Calculated properties

compound	space group	system	theory	remark	result	lab value
cubic niobium(III) nitride	Fm-3m	at a pressure of 3 GPa	WC	-	density of states within about 0.2 eV of the Fermi level 0.466 states/eV per atom	-
CsCl-type RhFe	-	-	DFT (PBE)	-	density of states within about 0.2 eV of the Fermi level 1.032 states/eV per atom; mean Fermi velocity 2.979 10⁵ m/s; spin polarisation near the Fermi level -80.44 %; largest spin moment on one atom 3.163 μB; Drude plasma energy (mean over directions) 5.743 eV; resistivity times mean free path, ρλ (mean over directions) 7.669 10⁻¹⁶ Ω m²	ordered moment 3.1 μB (ordered, for Fe, ferromagnetic phase, approximate)
MnWSn	P63/mmc	-	DFT (PBE)	-	density of states within about 0.2 eV of the Fermi level 0.808 states/eV per atom; spin polarisation near the Fermi level -8.32 %; largest spin moment on one atom 2.563 μB	-
Co2Ag3Cu	P2/m	at 3 GPa	DFT (PBEsol)	-	density of states within about 0.2 eV of the Fermi level 0.920 states/eV per atom; spin polarisation near the Fermi level -67.37 %; largest spin moment on one atom 1.695 μB	-
tetragonal LiLaBi2	P4/nmm	-	DFT (PBE)	doubtful	density of states within about 0.2 eV of the Fermi level 0.330 states/eV per atom	-
tetragonal Cr3PbP	P-42_1m	-	DFT (PBEsol)	doubtful	density of states within about 0.2 eV of the Fermi level 0.660 states/eV per atom; spin polarisation near the Fermi level 30.13 %; largest spin moment on one atom 2.474 μB	-
tetragonal CdSn2CuO4	P4mm	-	r2SCAN meta-GGA	doubtful	density of states within about 0.2 eV of the Fermi level 0.109 states/eV per atom	-
rock-salt zirconium(III) nitride	-	-	DFT (PBE)	-	density of states within about 0.2 eV of the Fermi level 0.334 states/eV per atom; mean Fermi velocity 10.16 10⁵ m/s; shear modulus (Hill average) 150.9 GPa; Young's modulus (Hill average) 377.5 GPa; elastic constant C11 539.2 GPa; elastic constant C12 109.7 GPa	shear modulus 160 GPa, Young's modulus 510 GPa (fcc), C11 471 GPa (295 K, neutron scattering), C12 88 GPa (295 K, neutron scattering)